Computed values

We ran revTPSS on tetragonal Ag4O4W(001) (I4/mmm) (4.8 Å film) and found that its calculated min. direct gap is 1.420 eV.
We ran r²SCAN+rVV10 on a substitutional bismuth impurity at the selenium site in hexagonal NbSe2TaTe2 (P-6m2) (1 in 8) (remark: doubtful) and found that its DOS within ~0.4 eV of EF is 0.773 states/eV per atom.
When monoclinic Bi4P4S3Te3 (P2/m) is calculated with AM05, the average volume per atom is 25 Å^3/atom.
We ran GGA-PBE on orthorhombic Si6Sr (Cmcm) and found that its DOS within ~0.4 eV of EF is 0.261 states/eV per atom.
We ran HSE06 hybrid DFT on a (10-10) film of TiS (about 8 Å thick) and found that its calculated band gap is 0.0 eV.
We ran PBEsol+D3(BJ) on normal spinel magnesium indium sulfide and found that its average volume per atom is 22 Å^3/atom. In experiments on MgIn2S4 (Fd-3m), the volume is 21.80 Å³/atom (diffraction).
We ran r²SCAN+D3(BJ) on a sheet of AlOCl (Pmmn) (3 layers) and found that its ionisation energy is 8.2 eV.
We ran GGA-PBEsol on trigonal cadmium germanium nitride(11-20) (P3m1) (9.8 Å film) and found that its EA is 4.9 eV.
We ran r2SCAN meta-GGA on a neutral germanium-on-silicon antisite defect (site 2 of 5) in monoclinic Ge3Si5Sn4 (Cm) (36-atom cell, from the pure elements) (remark: doubtful: it includes the strain energy of another functional's geometry) and found that its E_f is -0.2 eV.
We ran PBE0@PBE on a (110) film of SiO2 (about 12 Å thick, with S for the outermost O) and found that its calculated min. direct gap is 5.264 eV.
We ran GGA-PBEsol on orthorhombic tantalum pentoxide(010) (Pmmn) (13.0 Å film) and found that its surface energy γ is 0.7 J m⁻².
When monoclinic manganese pyrovanadate (C2/m) is calculated with r2SCAN meta-GGA, the average volume per atom is 12 Å^3/atom. Measurements on it find a volume of 12.85 Å³/atom (diffraction).